[LDA] trigonal TiReS3Se in #156: net magnetization = 0.0 Bohr magnetons per atom
[r2SCAN-L] trigonal NbWMoO9 in #156: net magnetization = 0.0 Bohr magnetons per atom
[r²SCAN] perovskite GdScO3, +2% [100] uniaxial strain: net magnetization = 1.4 Bohr magnetons per atom
[revTPSS] cubic CrC in #225, biaxially strained by +1.6% in the (110) plane: net magnetization = 0.8 Bohr magnetons per atom
[GGA-PBEsol] monoclinic K3Pr2YS6 in #12: net magnetization = 0.3 Bohr magnetons per atom
[LDA] hexagonal Ti2Nb3N5 in #187: net magnetization = 0.0 Bohr magnetons per atom
[WC] tetragonal V2FePd5 in #139: net magnetization = 0.5 Bohr magnetons per atom
[vdW-DF-cx] Fe3Co2 in Fmmm: net magnetization = 2.2 Bohr magnetons per atom
[r²SCAN] CoNiTe2O2 in P4mm, -1.2% biaxial strain in the (001) plane: net magnetization = 0.5 Bohr magnetons per atom
[PBEsol+SOC] monoclinic ordered CrIn0.5Ga0.5O3 in #6: net magnetization = 0.6 Bohr magnetons per atom
[HSE] ScZrCoZn in P4mm: net magnetization = 0.2 Bohr magnetons per atom
[r2SCAN+D3(BJ)] trigonal WVS3Te in #156: net magnetization = 0.2 Bohr magnetons per atom
[PBEsol+SOC] KBaV2O6 in Fm-3m, on the lattice of KBaTa2O6: net magnetization = 0.0 Bohr magnetons per atom
[HSE06+D3(BJ)] trigonal VWSe3Te in #156, at the lattice parameters of TaWSe3Te: net magnetization = 0.2 Bohr magnetons per atom
[r2SCAN+rVV10] cubic FeRhCoSi in #216, [001] axis strained by +2%, remaining dimensions unchanged: net magnetization = 1.4 Bohr magnetons per atom
[GGA-PBEsol] cubic TiFeNiAl in #216, biaxially strained by +3% in the (001) plane: net magnetization = 0.0 Bohr magnetons per atom
[TASK] Mn2P in P4/nmm, on the lattice of Mn2As: net magnetization = 2.8 Bohr magnetons per atom
[r²SCAN] CsNa2CeCl6 in R3: net magnetization = 0.1 Bohr magnetons per atom
[vdW-DF-C09] orthorhombic Ag2FeVS4 in #38, at the lattice parameters of Ag2FeSnS4: net magnetization = 0.1 Bohr magnetons per atom
[mBEEF] rhombohedral La2CoNiO6 in #148: net magnetization = 0.3 Bohr magnetons per atom
[r²SCAN] rhombohedral Hg2Mn3S2Te3 in #160, at the lattice parameters of Hg2Zn3S2Te3: net magnetization = 1.5 Bohr magnetons per atom
[LDA] L12 CrPd3 (remark: not the ground state): net magnetization = 0.6 Bohr magnetons per atom
[HSE] Fr2MoCuI6 in Fm-3m, at 1 GPa (remark: not the ground state): net magnetization = 0.3 Bohr magnetons per atom
[LDA] orthorhombic SrMnIrAs2 in #22: net magnetization = 0.0 Bohr magnetons per atom
[HSE03] tetragonal GdTeCl in #129: net magnetization = 2.3 Bohr magnetons per atom
[GGA-PBEsol] cubic Ba2RuInO6 in #225, biaxially strained by +0.5% in the (111) plane (remark: not the ground state): net magnetization = 0.3 Bohr magnetons per atom
[r²SCAN] MnFe2Al in Fm-3m, on the lattice of MnFe2Ga: net magnetization = 1.9 Bohr magnetons per atom [observed: unstrained MnFe2Al (Fm-3m): saturation moment per atom 0.395 μB (magnetization)]
[rSCAN] tetragonal Mn2C in #140, at the lattice parameters of Mn2B: net magnetization = 1.3 Bohr magnetons per atom
[optB88-vdW] orthorhombic NbRuMo4 in #35: net magnetization = 0.1 Bohr magnetons per atom
[HSE] trigonal TiV2S4Se2 in #164: net magnetization = 0.2 Bohr magnetons per atom
[HSE] monoclinic Ca2ZnNiRu in #8: net magnetization = 0.2 Bohr magnetons per atom
[LDA] TmZn2 in Imma: net magnetization = 0.4 Bohr magnetons per atom